Li2Al2SeS3 (C2) by PBEsol -> lowest optical phonon frequency at Γ (imaginary shown as negative) 100.1 cm^-1
Mo2Pd5Ir (Amm2), +3.38% shear strain between [100] and [001] by MS-B86bl -> density of states within about 0.2 eV of the Fermi energy 0.718 states/eV per atom, strain energy 4.190 meV/atom, shear stress σ$_{s}$ 2.724 GPa
orthorhombic ZnGeN$_{2}$ (Pna2$_{1}$) by r2SCAN -> calculated band gap E$_{g}$ 2.30 eV [experiment: band gap = 3.2 eV (powder, diffuse reflectance at room temperature)]
SnK$_{2}$Cl$_{2}$I$_{4}$ (C2/m) by PBE0 -> calculated lowest direct band-gap energy E$_{dir}$ 2.428 eV
In$_{2}$CsRbSe$_{4}$ (P-6m2) by DD-PBE0 -> calculated lowest direct band-gap energy E$_{dir}$ 2.229 eV
Co$_{3}$Ta (Fmmm) by PBEsol (remark: doubtful: it relaxed to a cell whose proportions differ from the given one's by over 8%) -> mean atomic volume 11.8 Å^3/atom [experiment: Co3Ta (Pm-3m): volume = 12.36 Å³/atom (diffraction)]
NiB$_{4}$ (R-3m) by HSE06 -> formation energy per atom -0.04 eV per atom
Cu$_{2}$Pt$_{3}$Ge (Cmmm) by PBEsol -> formation energy per atom -0.29 eV per atom
Al$_{2}$In$_{3}$NAs$_{4}$ (R3m), on the lattice of In3Al2NP4 by r2SCAN -> calculated band gap E$_{g}$ 0.00 eV
Li6TeO6 (R-3) by r2SCAN -> formation energy per atom -1.91 eV per atom
SnGeSi$_{6}$ (Pmm2) by r2SCAN (remark: without LO-TO splitting) -> top zone-centre optical mode 483 cm^-1
GaIn$_{6}$YN$_{8}$ (P3m1) by PET-OMAD-S (machine-learned potential) -> bulk modulus 129 GPa